With DFT (PBEsol), we obtain for HfZrSi2O8 (I-4m2) ((110) biaxial strain, ε = -2%) a strain normal to the (110) plane of 2.393 %.
Calculations on SrPbZr2O6 (I-42m) with SevenNet-0 (machine-learned potential) yield a volume of 14.5 Å³/atom.
Calculations on InN (Fm-3m) (fixed YN cell) with HSE06 hybrid DFT yield a theoretical band gap of 0.00 eV. Experimentally, unstrained InN (wurtzite, P63mc) has a band gap of 0.7 eV (298 K, approximate).
With r2SCAN+rVV10, we obtain for W2Mo2Se3Te5 (Pm) (ε = +1.5% along [010], all other strain components zero) a density of states within about 0.4 eV of the Fermi level of 0.269 states/eV per atom, an energy relative to the unstrained cell of 2.251 meV/atom and a uniaxial stress, positive in tension of 1.915 GPa.
With DFT-LDA, we obtain for AlIn3As4 (P-43m) (+1.5% shear, axes [110] and [001]) an energy relative to the unstrained cell of 0.751 meV/atom and a shear stress of 0.611 GPa.
Calculations on a nanosheet of MoS2 with rev-vdW-DF2 yield an ionization energy of 5.96 eV.
With PET-OMat-S (machine-learned potential), we obtain for In3GaSb4 (P-43m) a bulk modulus of 37 GPa.
Calculations on CuAu-ordered AlGaAs2 (P-4m2) (+1% uniaxial strain along [100]) with GFN1-xTB (tight binding) yield a volume of 22.9 Å³/atom.
With r2SCAN meta-GGA, we obtain for Ni3Fe (Pmmn) a density of states within about 0.2 eV of the Fermi level of 0.712 states/eV per atom, a spin polarisation near the Fermi level of -62.93 % and a largest spin moment on one atom of 3.114 μB. Measurements on Ni3Fe (Pm-3m) find an ordered moment of 3 μB (for Fe, ordered alloy, approximate value, neutron scattering).
Calculations on GaSc3N4 (P-6m2) with DFT (PBEsol) yield a volume of 12.7 Å³/atom.
Calculations on SnMgO2 (P4/nmm) with rev-vdW-DF2 yield a volume of 14.9 Å³/atom.
Calculations on Li4PbSiP4 (Amm2) with SevenNet-l3i5 (machine-learned potential) (remark: doubtful: it relaxed to a cell whose proportions differ from the given one's by over 8%) yield a lowest optical phonon at the zone centre (negative if imaginary) of -69.33 cm⁻¹.
With DFT (PBEsol), we obtain for CdHgSe2 (P-4m2) ((001) biaxial strain, ε = +0.5%) a lattice constant a of 4.354 Å, a lattice constant c of 6.054 Å, a density of 6.813 g/cm³, a mean distance to the nearest neighbour of 2.647 Å, a shortest distance from Cd to its first shell of neighbours of 2.642 Å and a longest distance from Cd to its first shell of neighbours of 2.642 Å.
With DFT (PBE), we obtain for Pt2PdSi (Pmc21) (remark: doubtful: the cell's symmetry or starting geometry may have kept it from a lower structure) a density of states within about 0.2 eV of the Fermi level of 0.414 states/eV per atom.
Calculations on ScGaAlN3 (I4mm) with DFT (PBE) yield a lattice constant a of 3.079 Å, a lattice constant c of 12.73 Å, a density of 5.055 g/cm³ and a mean distance to the nearest neighbour of 2.043 Å.
With MACE-MPA-0 (machine-learned potential), we obtain for filled skutterudite LaFe4Sb12 ((111) biaxial strain, ε = +2.25%) an energy relative to the unstrained cell of 11.27 meV/atom and a mean in-plane stress, positive in tension of 3.400 GPa.
Calculations on Hf2CN (Fd-3m) with PET-OMat-S (machine-learned potential) yield a volume of 12.1 Å³/atom.
With DFT-LDA, we obtain for Ba3Si2 (P43212) a theoretical band gap of 0.38 eV.
With DFT (PBEsol), we obtain for Sr2GeTiO6 (P-3m1) (on the lattice of Sr2GeMnO6) a theoretical smallest direct gap of 2.518 eV.
With DFT (PBE), we obtain for rock-salt YN (Fm-3m) (-3% uniaxial strain along [110]) a volume of 14.4 Å³/atom. In experiments on unstrained YN (Fm-3m), the volume is 14.50 Å³/atom (diffraction).
Calculations on C1b MnPtSb with DFT-LDA yield a net magnetic moment of 1.33 μB/atom. Experiment gives it a saturation moment per atom of 1.38 μB (C1b, 0 K, slowly cooled from 850 C, ordered).
With r2SCAN meta-GGA, we obtain for WTaAg2 (Imm2) a density of states within about 0.2 eV of the Fermi level of 0.879 states/eV per atom and a mean Fermi velocity of 2.850 10⁵ m/s.
Calculations on Al3P2As (P3m1) (under uniaxial strain of -1.2% in the [0001] direction) with DFT (PBE) (remark: without LO-TO splitting) yield a highest zone-center phonon frequency of 433 cm-1.
With DFT (PBEsol), we obtain for SnO2 (P6222) (at 4 GPa) a mean electron effective mass of 0.37 m_e. When SnO2 (P42/mnm) at ambient pressure is measured, the electron mass is 0.3 m_e (density-of-states).
Calculations on TiGeN2O (Cc) (+0.75% shear, axes [001] and [100]) with GW (G0W0 from PBE) yield a theoretical smallest direct gap of 4.476 eV.
With PET-OMAD-S (machine-learned potential), we obtain for HfTiN (Pmn21) a volume of 13.5 Å³/atom.
Calculations on NbWTi2O8 (Pm) ((001) biaxial strain, ε = -1.5%) with DFT (PBE) yield a density of states within about 0.4 eV of the Fermi level of 0.399 states/eV per atom.
With DFT (PBEsol), we obtain for HfMoN2 (P3m1) a density of states within about 0.4 eV of the Fermi level of 0.363 states/eV per atom.
With r2SCAN meta-GGA, we obtain for orthorhombic ZnSiN2 ((010) biaxial strain, ε = +0.8%) a volume of 10.4 Å³/atom.
With CHGNet 0.3.0 (machine-learned potential), we obtain for B1 NbC (at 3 GPa) (remark: without LO-TO splitting) a highest zone-center phonon frequency of 154 cm-1. Experiment gives NbC (Fm-3m) at ambient pressure a zone-centre TO phonon of 17 THz (zone-centre optical mode, TO and LO not distinguished).
Calculations on ZrN (P63/mmc) (-0.5% biaxial strain in the (11-20) plane) with PET-MAD-S 1.6 (machine-learned potential) (remark: without LO-TO splitting) yield a highest zone-center phonon frequency of 639 cm-1.
With PET-OMat-S (machine-learned potential), we obtain for CdHgZnS3 (P3m1) a bulk modulus of 55 GPa.